Q: What does r2SCAN give for hexagonal Ti3Cu4Si2 (P-62m)?
A: The lattice constant a is 6.061 Å, the unit-cell parameter c is 3.819 Å, the density is 6.203 g/cm3, the avg. NN distance rNN is 2.405 Å and the shortest interatomic distance d_min is 2.324 Å.

Task: estimate the r2SCAN result for a platinum-for-gallium substitution (Pt_Ga) in wurtzite gallium arsenide (2.78% Pt) (remark: doubtful).
Answer: total magnetic moment per cell 0.500 μ_B and largest local spin magnetic moment μ_spin 0.103 μ_B

Task: estimate the HISS result for a chromium-for-molybdenum substitution (Cr_Mo) in molybdenum trioxide-II (1 in 8).
Answer: calculated max. energy gap near EF 3.543 eV and calculated E_gap (HOMO-LUMO) 3.543 eV
In the lab, undoped MoO3 (orthorhombic alpha-MoO3, Pnma) shows a band gap of 3.2 eV.

Q: What does HSE06 give for a (100)-oriented orthorhombic ordered In0.2Ga0.6Al0.2P surface (Imm2) (7.8 Å film)?
A: The calculated minimum direct band gap is 2.274 eV.

Q: What does MACE-MPA-0 (machine-learned potential) give for NaMg2AlSe2S2 (Fmm2)?
A: The formation energy from the elements is -1.2 eV/atom.

Q: What does PBEsol give for a neutral oxygen monovacancy (V_O) (next to 3 Pd) in a sheet of Pd2GeO6 (27-atom cell) (remark: doubtful)?
A: The ionization potential is 7.7 eV.

Q: What does HSE06 give for a (110)-oriented tetragonal WRu2Ga surface (P4/mmm) (4.2 Å film)?
A: The calculated E_gap is 0.0 eV.

Q: What does rev-vdW-DF2 give for a sheet of CuBr2 (C2/m) (1 layer)?
A: The density of electronic states g(E) within roughly 0.2 eV on either side of the Fermi level is 0.885 states/eV per atom.

Q: What does vdW-DF3-opt1 give for a (110)-oriented tetragonal V2MoAu surface (P4/mmm) (4.4 Å film) (remark: doubtful: it includes the strain energy of another functional's geometry)?
A: The specific surface energy is 2.2 J/m^2.

Task: estimate the PET-OMAD-S (machine-learned potential) result for a (10-10)-oriented hexagonal PdPtGe surface (P63mc) (7.1 Å film).
Answer: specific surface energy 1.8 J/m^2

Task: estimate the LDA result for a (111)-oriented cubic Ni6In2C surface (Fm-3m) (8.6 Å film).
Answer: calculated E_gap 0.0 eV

Task: estimate the PBE0 result for a silicon-for-germanium substitution (Si_Ge) in tetragonal Ga2GeS (I-42d) (1 in 8).
Answer: calculated max. energy gap near EF 2.211 eV and calculated E_gap (HOMO-LUMO) 2.211 eV